DFT-r2SCAN gives Cu$_2$ThK$_2$S$_4$ (C2/m) an a-axis lattice constant of 14.53 Å, a b of 4.013 Å, a unit-cell parameter c of 7.617 Å, a D$_{calc}$ of 4.505 g/cc, an average nearest-neighbor distance of 2.594 Å and a lattice parameter β (conventional cell) of 110.2 degrees. As measured, it has a = 14.522, b = 4.026, c = 7.566 Å (on the paper's own axes).
DFT-r2SCAN predicts that Ge$_2$STe (Cm) (+0.5% biaxial strain parallel to (001)) (remark: doubtful: it relaxed to a cell whose proportions differ from the given one's by over 8%) has a cell volume per atom of 25 A^3/atom.
DFT-PBEsol predicts that Mo$_3$TaNb$_2$ (Cmm2) has a cell volume per atom of 16 A^3/atom.
rev-vdW-DF2 predicts that YLuF2Cl4 (C2) (remark: doubtful) has a harmonic average of the effective mass of holes over crystal directions of 1.330 m_e.
DFT (LDA) predicts that ZrLiCsF$_6$ (P312) has an average electronic part of the relative permittivity of 2.077, a zero-frequency electronic refractive index (directional average) of 1.441 and a signed birefringence (n$_ε$ − n$_ω$) of -0.002.
r2SCAN+rVV10 gives Al6TeSe5 (C2/m) a near-Fermi-level density of states (DOS, window half-width ≈ 0.4 eV) of 0.364 states/eV per atom.
MACE-MPA-0 (machine-learned potential) gives Mg2WCu3 (P4/mmm) (remark: without LO-TO splitting) an ω$_{max}$(Γ) of 245 cm-1.
DFT-r2SCAN gives Li2ZnIn2Se4S (Cm) an In–neighbour distance averaged over the 4 closest atoms of 2.584 Å.
MACE-MPA-0 (machine-learned potential) gives NbLaCa$_2$O$_6$ (I4/m) a formation energy from the elements of -3.0 eV/atom.
PET-OMat-S (machine-learned potential) gives Ag$_2$Pt$_3$CoSc$_2$ (Fmmm) a polycrystalline shear modulus in the Voigt-Reuss-Hill approximation of 64.83 GPa, an aggregate Young's modulus Y (VRH) of 169.4 GPa, a maximum zone-centre vibrational frequency of the computational cell of 233.5 cm-1, a Poisson's ratio (Hill) of 0.307, a polycrystalline longitudinal elastic wave velocity v$_l$ of 4.363 km/s and a polycrystalline transverse sound velocity of 2.304 km/s.
DFT-r2SCAN gives LuZrZnCd (I4/mmm) a near-Fermi-level density of states (DOS, window half-width ≈ 0.2 eV) of 0.850 states/eV per atom.
PET-OMat-S (machine-learned potential) gives SnPt$_2$Ba$_2$SbGe$_4$ (Amm2) a formation energy from the elements of -0.6 eV/atom.
r2SCAN+D3(BJ) gives MgBiSbF12 (P1) (remark: doubtful: two programs disagree under rVV10) a harmonic average of the effective mass of holes over crystal directions of 6.015 m_e.
DFT (LDA) predicts that W$_2$ZrO$_8$ (C2/m) (remark: doubtful: it includes the strain energy of another functional's geometry) has a formation energy from the elements of -2.7 eV/atom.
DFT-HSE06 predicts that PtTi$_3$ (Pm-3n) (pressure: 1.5 GPa) has a cell volume per atom of 16 A^3/atom. In experiments on PtTi3 (Pm-3n) at ambient pressure, the volume is 15.91 Å³/atom (diffraction).
DFT-r2SCAN gives CGe$_2$Si$_5$ (I-42m) a cell volume per atom of 18 A^3/atom.